DFT results

LDA predicts that CaZn5As4 in P-3m1, no. 164 has a near-Fermi-level density of states (DOS, window half-width ≈ 0.2 eV) of 0.152 states/eV per atom.
PBEsol gives ordered Ta0.5Nb0.5W in Pm, no. 6 a ν (Hill average) of 0.347, a longitudinal acoustic velocity (polycrystalline average) of 4.799 km s⁻¹, a transverse acoustic velocity v_T in polycrystalline form of 2.321 km s⁻¹ and a Debye temperature (elastic) of 305.3 K.
HSE06 predicts that Al4PAs2Sb in I-42m (+2% uniaxial strain along [100]) has a mean atomic volume of 23.8 Å³/atom.
LDA gives Ru4PtAl5 in P4/mmm a near-Fermi-level density of states (DOS, window half-width ≈ 0.2 eV) of 0.619 states/eV per atom.
HSE12 gives La2STeH2 in P-3m1, no. 164 a calculated energy gap of 2.75 eV.
vdW-DF3-opt1 gives Pt2S2SeTe in Pm a ΔE_f of -0.41 eV per atom.
LDA predicts that Sn2Si3 in Imm2 (remark: doubtful: it includes the strain energy of another functional's geometry) has a ΔE_f of 0.15 eV per atom.
r2SCAN predicts that NaCd2GaO4 in I-42m, no. 121 (cell parameters taken from AgCd2GaO4) has a ⟨d_NN⟩ of 2.005 Å and a Na-site bond length averaged over the 4 nearest neighbours of 2.345 Å.
LDA predicts that GaSe in R-3m, no. 166 (cell parameters taken from GaS) has a calculated minimum direct energy gap of 1.524 eV. Measurements on unstrained GaSe (2H epsilon layered hexagonal, P-6m2) find a smallest direct gap of 2.02 eV (300 K, optical absorption).
MACE-MPA-0 (machine-learned potential) predicts that Sc3ZnAl2 in P4/mmm, no. 123 (+3% (110) biaxial strain, out-of-plane dimension fixed) has a wavenumber of the lowest-lying optical phonon at the Brillouin zone centre (negative if imaginary) of 99.05 cm^-1.
r2SCAN gives NiAs-type IrSn a cell parameter a of 3.992 Å, a c-axis lattice parameter of 5.629 Å, a density ρ of 13.29 g/cm³, a ⟨d_NN⟩ of 2.700 Å, a minimum first-shell distance around Sn of 2.700 Å and a maximum distance from Sn to its first-shell neighbors of 2.700 Å. In the lab, IrSn (P63/mmc) shows a = 3.988, c = 5.567 Å (NiAs type, 298 K).
non-SCC DFTB (tight binding) gives 4H-SiC (under +3% shear between [0001] and [1-100]) (remark: without LO-TO splitting) a highest Γ-point phonon frequency of 815 cm^-1. In the lab, unstrained SiC (3-layer polytype, F-43m) shows a highest zone-centre phonon of 795 cm⁻¹ (Raman).